Formula & Space group & Case & experiment & Theory & Remark & Result \\
\hline
ordered AgAl$_{0.5}$Ga$_{0.5}$S$_{2}$ & P222$_{1}$ & (2+2) SL & - & DFT-r2SCAN & - & atomic volume 21.3 A^3/atom \\
Li$_{2}$Cd$_{2}$Ag & P4/m & (1+1) SL & - & DFT-PBEsol & - & atomic volume 17.0 A^3/atom \\
AuO & C2/m & - & - & HSE06+D3(BJ) & - & median energy of optical transitions 3.269 eV \\
ordered GaP$_{0.5}$As$_{0.5}$ & Cm & - & - & AM05 & - & atomic volume 21.8 A^3/atom \\
MnRuAs$_{2}$P$_{2}$ & P2/m & (1+1) SL & - & PBEsol+SOC & - & magnetization M 0.17 Bohr magnetons per atom \\
ScTiAu2 & Pmm2 & 3 + 3 superlattice & - & DFT-r2SCAN & - & magnetization M 0.31 Bohr magnetons per atom \\
Nb$_{2}$B$_{3}$ & Cmcm & - & - & SevenNet-l3i5 (machine-learned potential) & - & formation enthalpy -0.75 eV atom⁻¹ \\
Sb$_{2}$SSe$_{2}$ & - & two-dimensional crystal, bilayer, parallel stacking, Se over Se & - & MGGAC & - & ionization potential 5.57 eV \\
Cu$_{2}$SnSTe$_{2}$ & Imm2 & - & - & r²SCAN+SOC & - & density of states within about 0.4 eV of the Fermi energy 0.227 states/eV per atom \\
Nb$_{2}$V$_{2}$CrMoAl$_{2}$ & Pmn2$_{1}$ & (2+2) SL & - & DFT-r2SCAN & doubtful: the average over energy may be far from the value at the Fermi level itself, and can even change the other way & density of states within about 0.4 eV of the Fermi energy 1.046 states/eV per atom \\
ordered InSe$_{0.5}$S$_{0.5}$ & P4/nmm & (2+2) SL & - & HSE12s & - & density of states within about 0.4 eV of the Fermi energy 0.385 states/eV per atom \\
Cs2MoBr6 & P-3m1 & - & - & PBEsol+DMFT & - & largest long-lived d-shell local moment in the paramagnetic state 1.911 μ_B; largest instantaneous d-electron local moment 2.352 μ_B; QP mass enhancement 3.177 \\
Hg$_{2}$BiSbAs$_{2}$ & Pm & (1+1) SL & - & DFT-r2SCAN & - & density of states within about 0.4 eV of the Fermi energy 0.287 states/eV per atom \\
Sr$_{2}$LiCuP$_{2}$ & Pmm2 & (1+1) SL & - & PET-OMat-S (machine-learned potential) & - & formation enthalpy -0.85 eV atom⁻¹ \\
RuNi & P4/nmm & - & - & r²SCAN+rVV10 & - & density of states within about 0.4 eV of the Fermi energy 1.316 states/eV per atom \\
antiperovskite Ca3SnO & Pm-3m & - & volume 22.59 Å³/atom (diffraction) & SevenNet-l3i5+D3(BJ) (machine-learned potential) & - & atomic volume 22.0 A^3/atom \\